## monoclinic Ca2Ga2GeO7 [No. 4]
r2SCAN+rVV10 results
incompressibility: 98 GPa

## Hf3AlC [Cmcm]
DFT (PBEsol) results
magnetization M: 0.00 Bohr magnetons per atom

## triclinic Zr7O8N4 [No. 1], interstitial sulfur atom (S_i)
DFT (r2SCAN) results
remark: with the framework broken
interstitial sulfur binding energy: -3.02 eV

## tetragonal FeCd3In8Sn4As16 [No. 119]
a learned potential, harmonic, on a structure that the potential relaxed and DFT didn't results
wavenumber of the lowest-lying q = 0 optical phonon computed with an ML potential (negative for an unstable mode): 44 cm⁻¹
MLIP highest zone-center phonon frequency without the non-analytical correction: 250 cm⁻¹
lowest phonon frequency at cell-doubling wavevectors from a machine-learning potential (negative if imaginary): 32 cm⁻¹
most negative phonon frequency (MLIP, 0 if no imaginary modes): 0 cm⁻¹
upper limit of the phonon spectrum predicted by an ML potential: 253 cm⁻¹
MLIP-predicted mean phonon wavenumber: 151 cm⁻¹

## hexagonal LaPd5 [No. 191]
DFT (r2SCAN) results
atomic volume: 18.4 Å^3/atom
experimental value: volume = 17.97 Å³/atom (diffraction)

## RbCuZrTe3 [Cmcm]
r2SCANh results
formation enthalpy: -1.01 eV/atom

## Li3Ni4SbO8 [C2/m]
r2SCAN+rVV10 results
CB to CB+1 separation ΔE at the CBM k-point: 1.03 eV
minimum splitting between the top two valence bands near the VBM: 0.00 eV
hole effective mass in the lightest direction: 1.17 m_0
m_h* along the heaviest direction: 4.17 m_0
energy separation between the VBM and the opposite-spin valence band edge: 0.35 eV
energy separation between the highest and second-highest valence bands at the VBM k-point: 0.05 eV

## wurtzite InSb, interstitial aluminum atom (Al_i)
the study of a defect (r2SCAN+rVV10, against HSE06's band edges) results
defect formation energy at mid-gap under the most favorable growth conditions: 1.58 eV
formation energy of the interstitial with the Fermi level at midgap, referenced to the pure element: 1.44 eV

## monoclinic FeB2O4 [No. 15]
DFT (r2SCAN) results
ρ_calc: 4.24 g/cm3
energy above the convex hull of competing phases: 33 meV per atom
cohesive energy of the solid: 6.23 eV/atom

## Ce3AlC [Pm-3m]
DFT (r2SCAN) results
ρ_calc: 6.15 g/cm3
energy above the convex hull of competing phases: -17 meV per atom
cohesive energy of the solid: 4.96 eV/atom
DOS(E_F): 0.82 per eV per atom

## half-Heusler HfCoBi [F-43m], (110) surface
DFT (r2SCAN) results
remark: on (110), next to Co and Hf
r2SCAN dissociative adsorption energy of NH3 (adjacent fragments): -1.95 eV

## monoclinic Bi14Mo5O36 [No. 5]
DD-r2SCANH with spin-orbit coupling results
offset of the lowest direct gap above the band gap computed with DD-r²SCANH: 0.04 eV

## monoclinic Li5SbO5 [No. 12]
hybrid DFT (HSE06) results
calculated minimum vertical gap between the valence and conduction bands: 5.27 eV

## K2WSe4 [Pnma], (001) surface
r2SCAN+rVV10 results
valence band maximum below the vacuum level: 4.90 eV

## rhombohedral Sc4HfCN4 [No. 166]
DFT (r2SCAN) results
remark: the magnetic order is undecided
magnetization M: 0.01 Bohr magnetons per atom

## Ca12Fe3Al4Zr8SbSi4O48 [C2]
r2SCAN+U results
calculated minimum vertical gap between the valence and conduction bands: 0.62 eV
bandgap calculated with spin–orbit coupling (SOC): 0.63 eV

## KTaO3 [Pm-3m]
DD-RSH-CAM with spin-orbit coupling results
calculated DD-RSH-CAM E_g(min. direct) − E_g(fundamental): 0.62 eV

## TaMoN [P4/nmm], (001) surface
RPBE results
DFT (RPBE) adsorption energy for H*: -0.28 eV
ΔE_OH* (RPBE): -0.868 eV
energy of adsorption of H minus that of OH using the Hammer–Hansen–Nørskov revised PBE (RPBE) functional: 0.59 eV

## cubic GeAs4Se8 [No. 216]
hybrid DFT (HSE06) results
calculated minimum vertical gap between the valence and conduction bands: 1.49 eV

## tetragonal Hg2CdZnS4 [No. 121], neutral cadmium vacancy defect (v_Cd), Cd-rich chemical potentials
r2SCAN+rVV10 results
defect formation energy: 3.61 eV

## tetragonal MgHf2 [No. 139]
DFT (r2SCAN) results
incompressibility: 72 GPa

## monoclinic Li2CrO3 [No. 15]
r2SCAN+U results
atomic volume: 9.9 Å^3/atom

## tetragonal Ca16BiAl23O52 [No. 82]
DFT (r2SCAN) results
atomic volume: 14.9 Å^3/atom

## orthorhombic Mg2ZnSeS2 [No. 36]
HSE06+D3 results
formation enthalpy: -1.33 eV/atom